DFT results

Within GGA-PBE, Cd3SSeTe in Cm, No. 8 (Cm ordering, 57% unlike pairs) (remark: doubtful: it includes the strain energy of another functional's geometry) is found to have a formation energy from the elements of -0.56 eV atom⁻¹.
ZrPt3Si4 in Pm, No. 6 (ε_biax = +1.5% in the (001) plane) was studied in WC, where its N(E) within ~0.2 eV of EF equals 0.506 states/eV per atom.
Within PBE+D3(BJ), α-gallium nitride (remark: without LO-TO splitting) is found to have a highest-frequency Γ mode without LO–TO splitting of 671 cm-1. Experimentally, it has a highest zone-centre phonon of 692 cm⁻¹ (300 K, inelastic x-ray scattering).
ZrHfO4 in P-4m2, No. 115 (ε_biax = +2% in the (001) plane) was studied in GGA-PBE (remark: without LO-TO splitting), where its highest-frequency Γ mode without LO–TO splitting equals 613 cm-1.
niobium nitride in I41md, No. 109 was studied in DFT-LDA, where its K0 equals 354 GPa. Measurements on NbN (hexagonal epsilon-NbN, P63/mmc) find a bulk modulus of 360 GPa (powder, synchrotron XRD in diamond-anvil cell).
Within HSE06@PBE, PbGePBr in Pmn21, No. 31 (ε_biax = +2% in the (010) plane) is found to have a theoretical bandgap energy of 1.08 eV.
Within GW (G0W0@PBEsol), rhombohedral barium titanate is found to have a theoretical minimum direct energy gap of 4.690 eV. When BaTiO3 (tetragonal, P4mm) is measured, the smallest direct gap is 3.13 eV (single crystal, 298 K, from k^2 extrapolation, optical absorption edge).
willemite-II silicon nitride in I-43d, No. 220 was studied in PET-MAD-S 1.6 (machine-learned potential), where its empirically estimated Vickers hardness equals 23.33 GPa, its longitudinal acoustic velocity (polycrystalline average) equals 11.55 km s⁻¹, its transverse sound velocity vt of the polycrystalline aggregate equals 6.663 km s⁻¹ and its Debye temperature (elastic) equals 1038 K. Measurements on Si3N4 (phase not stated) find a Knoop hardness of 1720 kgf/mm², a longitudinal speed of sound of 11 km/s, a transverse speed of sound of 6.204 km/s (ceramic) and a Debye temperature of 1248 K.
Within GGA-PBE, an atomically thin sheet of MoSeTe (uniaxially strained in-plane by +1.2%, normal to a shortest lattice vector) is found to have a strain energy Es of 1.206 meV atom⁻¹ and an in-plane uniaxial stress (+ tensile, − compressive) of 1.007 N/m.
LiSbO2 in P4mm, No. 99 (+1.6% strain along [110], no Poisson relaxation) was studied in DFT-LDA, where its theoretical minimum direct energy gap equals 1.710 eV.
titanium tetrabromide in C2/c, No. 15 (ε_biax = +1.2% in the (001) plane) was studied in PBE+D3(BJ), where its me* equals 3.53 m₀.
Within HSE06@PBE, an atomically thin sheet of HfZrS4 (+1.6% uniaxial strain along the shortest lattice vector) is found to have a theoretical minimum direct energy gap of 2.144 eV.
CoIn3 in P42/mnm, No. 136 (ε_biax = +1.5% in the (001) plane) was studied in GGA-PBEsol, where its theoretical bandgap energy equals 0.00 eV.
Within r²SCAN, Ge13Si in R3m, No. 160 (ε_biax = +3% in the (10-10) plane) is found to have a volume per atom of 23.7 Å³/atom.
hexagonal close-packed titanium was studied in GGA-PBE, where its K0 equals 113 GPa. Experimentally, it has a bulk modulus of 110 GPa (hcp).
Mo2Ti2S7Se in P3m1 was studied in PBE+D3(BJ) (remark: doubtful), where its unit cell dimension c equals 23.95 Å.
Within DFT-LDA, GaAlSb2 in P3m1, No. 156 (ε_biax = -1.5% in the (11-20) plane) is found to have a volume per atom of 27.5 Å³/atom.
Ga2AlAs3 in I-4m2, No. 119 was studied in PBE0@PBE, where its theoretical minimum direct energy gap equals 2.213 eV.
Ga2AlP2Sb in Imm2 was studied in revPBE, where its theoretical minimum direct energy gap equals 0.859 eV.
Within GGA-PBE, CoNiIn in P3m1, No. 156 (ε_biax = +1% in the (0001) plane) is found to have a magnetic moment of 0.39 μ_B/atom.
rock salt zirconium carbide in Fm-3m, No. 225 was studied in GGA-PBE, where its elastic constant C44 equals 153.5 GPa, its Poisson's ratio (Voigt–Reuss–Hill average) equals 0.205, its longitudinal acoustic velocity (polycrystalline average) equals 8.198 km s⁻¹, its transverse sound velocity vt of the polycrystalline aggregate equals 4.995 km s⁻¹ and its Debye temperature (elastic) equals 697.2 K. As measured, it has a C44 of 159 GPa (rock salt, single crystal), a Poisson's ratio of 0.196 (cubic, 293 K, polycrystal average from single-crystal data), a longitudinal speed of sound of 8.24 km/s (298 K) and a Debye temperature of 649 K (calorimetric, per gram-atom basis, average or preferred value, low-temperature heat capacity).
Within DFT-LDA, IrCo2NiAl4 in Pmm2 is found to have a N(E) within ~0.2 eV of EF of 0.577 states/eV per atom and a maximum atom-resolved spin moment of 0.001 μB.
Within GGA-PBEsol, Li2VCoS4 in C2/m, No. 12 is found to have an average nearest-neighbor distance at the 6-coordinate Co site of 2.285 Å.
HfNiGe in F-43m, No. 216 was studied in GGA-PBE (remark: without LO-TO splitting), where its highest-frequency Γ mode without LO–TO splitting equals 237 cm-1.
Within PBE+D3(BJ), an atomically thin sheet of silicon is found to have an in-plane ⟨Y2D⟩ of 72.51 N/m.
Within r²SCAN, V3MoO6 in R3 (+2.4% biaxial strain in the (0001) plane) (remark: doubtful: the cells may be in different spin or electronic states, so their differences needn't come from the stated change) is found to have a N(E) within ~0.2 eV of EF of 0.705 states/eV per atom, an electron spin polarization in an energy window around EF of 38.10 %, a maximum atom-resolved spin moment of 1.878 μB and a strain energy Es of 68.15 meV atom⁻¹.
BTaC2 in P3m1 (on the lattice of BVC2) was studied in GGA-PBEsol, where its N(E) within ~0.2 eV of EF equals 0.353 states/eV per atom.
La2YLuO6 in P3m1, No. 156 was studied in r²SCAN+rVV10 (remark: doubtful: it includes the strain energy of another functional's geometry), where its formation energy from the elements equals -3.86 eV atom⁻¹.
Within r²SCAN, Dion–Jacobson layered perovskite CsLaNb2O7 (uniaxial strain ∥ [100]: -1%) is found to have a hole effective mass (harmonic mean over directions) of 1.517 m₀.
Within PBE+D3(BJ), HfSnS2Se2 in Pm is found to have an a-axis lattice constant of 5.976 Å, a lattice parameter b of 3.669 Å, a unit cell dimension c of 6.543 Å, a crystallographic density Dx of 6.012 g/cm^3, a mean NN distance of 2.582 Å and a conventional unit cell angle β of 90.88 °.
MgAg6Cl8 in Fm-3m (+1.6% biaxial strain in the (110) plane, other dimensions held) was studied in PBE0@PBE, where its theoretical bandgap energy equals 3.38 eV.
Within r²SCAN, AlB4N3Sb2 in Cm, No. 8 (remark: doubtful: the gap is so narrow that the bands may be crossed or inverted) is found to have a theoretical bandgap energy of 0.12 eV.